rock-salt calcium telluride
functional: hybrid DFT (HSE06)
calculated VBM–CBM gap: 2.25 eV
expt.: optical gap 4.1 eV

RuCuAl4 (space group R-3m), (11-20) surface, 8.2 Å film
functional: DFT (PBE)
workfunction: 4.47 eV

trigonal GeSi2 (space group P3m1, #156), aluminum at the germanium position (Al(Ge)) (site 2 of 2), 1-in-8 replacement
functional: DFT (PBE)
a-axis length: 3.927 Å
lattice parameter c: 9.664 Å
average nearest-neighbor distance at the 4-coordinate dopant site: 2.439 Å
change in average atomic volume: 0.568 %

trigonal ordered CdSe0.5Te0.5 (11-20) (space group P3m1, #156), d_slab = 8.9 Å
functional: HSE06@PBE
CBM depth below vacuum: 3.87 eV

SrHg (space group Pm-3m), (110) surface, 5.7 Å film
functional: RPBE
DOS within ~0.2 eV of EF: 0.443 states/eV per atom

Ge5STe4 (space group Cm), (010) surface, 8.2 Å film
functional: DFT (r2SCAN)
remark: doubtful: it includes the strain energy of another functional's geometry
surface energy per unit area: 0.20 J m-2

rhombohedral TaVC2 (11-20) (space group R-3m, #166), d_slab = 6.2 Å
functional: DFT (PBEsol)
remark: doubtful: it includes the strain energy of another functional's geometry
surface energy per unit area: 3.49 J m-2

trigonal ordered Hg0.5Zn0.5S0.5Se0.5 (11-20) (space group P3m1, #156), d_slab = 6.1 Å
functional: RPBE
VBM depth below vacuum: 5.76 eV

Ta2O3Se (space group P3m1)
functional: PBE+D3(BJ)
calculated VBM–CBM gap: 0.00 eV

Hf2Ge (space group I4/mcm), neutral Hf vacancy, under -2% of biaxial strain in the (001) plane, 24-atom cell, Ge-rich
functional: DFT (PBE)
defect formation energy: 2.76 eV

tetragonal CuLaSb2 (space group P4/nmm, #129)
functional: PET-MAD-S 1.6 (machine-learned potential)
ΔHf: -0.82 eV per atom

rhombohedral ordered Sn0.5Ge0.5Se0.5Te0.5 (11-20) (space group R3m, #160), d_slab = 4.2 Å
functional: DFT (LDA)
VBM depth below vacuum: 4.86 eV

CdBrI (space group P3m1), sheet, 1 layer
functional: HSE06@PBE
calculated Eg^dir: 3.445 eV

SnSSe (space group C2), Al substituting for Sn (next to 2 S and 4 Se), 1 in 8
functional: PBE0
remark: doubtful: the step to a band edge, which was taken from another method's bands, may not hold here
calculated energy gap between occupied and unoccupied states: 0.000 eV

cubic MoO3 (molybdenum trioxide) (space group Pm-3m, #221), neutral copper interstitial (Cu(i)), supercell size: 32 atoms
functional: DFT (PBEsol)
largest displacement magnitude among host-lattice atoms: 0.040 Å

rhombohedral ordered Mg0.5Zn0.5Se (space group R3m, #160)
functional: PET-OMAD-S (machine-learned potential)
C44: 15.58 GPa